First-principles data

* LaSbS2Br2 [P2_1/c]: r2SCAN+D4 formation energy per atom -1.5 eV per atom
* spinel tin(IV) nitride [Fd-3m]: OFR2 lattice parameter a 9.048 Å; vs experiment: a = 9.037 Å (γ, spinel)
* cubic RbBH4 [F-43m]: vdW-DF2 lattice parameter a 6.996 Å
* K2Sn2S5 [C2/c]: GGA-PBEsol lattice parameter a 11.046 Å, b 7.788 Å, unit-cell edge length c 11.521 Å, unit cell parameter beta 107.91 degrees
* PdCrO2 [R-3m]: PBE+U single-crystal elastic constant C33 481 GPa, single-crystal elastic constant C44 46.5 GPa, single-crystal elastic constant C66 66.9 GPa
* Pb3Bi(PO4)3 [Cc], on the r2SCAN structure: G0W0 from r2SCAN, plus r2SCAN's shift by spin-orbit coupling calculated Eg 5.1 eV
* Cs2Ag2TiS4 [P42/mcm]: RPBE lattice parameter a 6.251 Å, unit-cell edge length c 14.459 Å; vs experiment: a = 6.024, c = 13.566 Å (153 K, diffraction)
* orthorhombic tantalum(V) nitride: r2SCANh calculated Eg^dir 2.46 eV